Simulation summary

Calculations on a nanosheet of GeSSe (constrained to the SnSSe lattice) with HSE03 yield an ionization potential of 6.64 eV. With SevenNet-0 (machine-learned potential), we obtain for ordered MnS0.5Se0.5 in R-3m (+3% (0001) biaxial strain) a lowest optical phonon at the zone centre (negative if imaginary) of 102.5 cm⁻¹. Calculations on BrClCs2I4Sn in I4mm (+3% (001) biaxial strain) with MS2 yield a mean electron mass of 0.40 electron masses. With RPBE, we obtain for silica in C2 a calculated band gap of 5.73 eV. Measurements on SiO2 (phase not stated) find a band gap of 9.0 eV (indirect). Calculations on perovskite rubidium manganese fluoride with WC yield a calculated band gap of 2.64 eV. Calculations on ordered ZnS0.5Se0.5 in P3m1 (external pressure of 2 GPa) with PET-OMat-S+D3(BJ) (machine-learned potential) yield a lowest optical phonon at the zone centre (negative if imaginary) of 41.93 cm⁻¹. Calculations on MnNb2O6 in P42/mnm (+0.8% uniaxial strain along [110]) with PBEsol yield a volume of 11.5 Å³ per atom. When unstrained MnNb2O6 (Pbcn) is measured, the volume is 11.73 Å³/atom (diffraction). Calculations on SnCSe4 in C2/m with PBEsol yield a lattice constant a of 10.70 Å, a lattice constant b of 6.356 Å, a lattice constant c of 8.531 Å, a density of 5.179 g/cm³, a mean distance to the nearest neighbour of 2.154 Å and a β of the conventional cell of 99.31 °.